Within SCAN, karrooite (magnesium dititanate) is found to have an incompressibility of 180 GPa. Experimentally, it has a bulk modulus of 167 GPa (single crystal, high-pressure single-crystal X-ray diffraction to 8 GPa).